Computed values

chalcopyrite copper aluminum telluride by M11 -> theoretical direct band gap 6.520 eV; vs measured: band gap = 2.18 eV (single crystal, 80 K, absorption edge from transmission and reflection)
PtV7 [Im-3m, cubic] by r2SCAN-L -> density of electronic states g(E) within roughly 0.2 eV on either side of the Fermi level 1.030 states/eV per atom
Al2La2SeS3 [Pm, monoclinic] by vdW-DF-C09 -> CBM effective mass 0.39 m_0
ZnBeS2 [P-4m2, tetragonal], ε_biax = +1.5% in the (001) plane by DFT-r2SCAN -> strain energy E_s 2.823 meV atom⁻¹, average in-plane normal stress (+ tensile, − compressive) 1.867 GPa
Nb3TaN4O4 [Cm, monoclinic] by DFT-HSE06 -> V/N 13.3 Å³/atom
Ca2MgO3 [Immm], at 1.5 GPa by DFT-PBEsol (remark: without LO-TO splitting) -> highest Γ-point phonon frequency 472 cm-1
Ga2NAs [P3m1, trigonal], ε_biax = +0.5% in the (11-20) plane by DFT-r2SCAN -> strain energy E_s 0.169 meV atom⁻¹, average in-plane normal stress (+ tensile, − compressive) 0.723 GPa
ZnInMg2Sr [I4mm, tetragonal] by DFT-PBEsol (remark: without LO-TO splitting) -> highest Γ-point phonon frequency 234 cm-1
Mg4Cu3In [P4/mmm] by DFT-HSE06 -> theoretical energy band gap 0.00 eV
ordered Al0.5Ga0.5Te [Cm, monoclinic] by SG4 (remark: doubtful: it includes the strain energy of another functional's geometry) -> formation energy per atom -0.27 eV atom⁻¹
Hg5Be3S6Se2 [P3m1, trigonal] by MACE-MPA-0 (machine-learned potential) -> formation energy per atom -0.32 eV atom⁻¹
TiZrGeS6 [P3m1, trigonal] by r2SCAN+D3(BJ) -> crystal density 3.652 g/cm3, nearest-neighbor distance averaged over all atoms 2.466 angstrom, length of lattice vector a 3.500 angstrom, c 17.32 angstrom, average nearest-neighbor distance at the 6-coordinate Ge site 2.433 angstrom
MgPtCuIn [F-43m] by DFT-PBEsol -> K_0 124 GPa
infinite-layer NiLaO2 by LDA (VWN) -> density of electronic states g(E) within roughly 0.2 eV on either side of the Fermi level 0.309 states/eV per atom, mean carrier speed at the Fermi energy 4.903 10⁵ m/s, largest single-site spin moment (m_max) 0.000 Bohr magnetons
AlIn3Sb2As2 [R3m, rhombohedral], ε_biax = -1.2% in the (0001) plane by DFT-r2SCAN (remark: without LO-TO splitting) -> highest Γ-point phonon frequency 349 cm-1
Zn3Au [P6_3/mmc, hexagonal] by DFT-PBEsol -> basal-plane resistivity due to electron-phonon scattering at 300 K 5.988 μΩ-cm, phonon-limited resistivity along the c axis at 300 K 5.797 μΩ-cm, electron-phonon interaction constant lambda 0.355, electronic mean free path at T = 300 K 16.12 nm
MnCa2N2 [C2/m, monoclinic] by AM05 (remark: not the ground state) -> density of electronic states g(E) within roughly 0.4 eV on either side of the Fermi level 0.540 states/eV per atom, degree of spin polarisation around E_F 33.26 %, largest single-site spin moment (m_max) 0.831 Bohr magnetons
Cd2GeTe4 [I-4, tetragonal] by PET-MAD-S 1.6 (machine-learned potential) (remark: without LO-TO splitting) -> highest Γ-point phonon frequency 230 cm-1
ZrMg2O4 [Pbam, orthorhombic] by DFT-PBEsol -> K_0 141 GPa
Ga4P3As [P-43m] by MACE-MPA-0 (machine-learned potential) -> V/N 21.5 Å³/atom
ScAlB2N4 [Pm] by DFT-r2SCAN -> CBM effective mass 1.95 m_0
TlLi2I3 [P-4m2, tetragonal], pressurized to 1 GPa by DFT-r2SCAN -> volume change -5.027 %
CuAlCl4 [I-4] by DFT-HSE06 -> crystal density 2.346 g/cm3, nearest-neighbor distance averaged over all atoms 2.185 angstrom, c 9.990 angstrom, average nearest-neighbor distance at the 4-coordinate Cu site 2.360 angstrom
Mg4SiGeO8 [P3m1, trigonal] by DFT-PBEsol -> CBM effective mass 0.41 m_0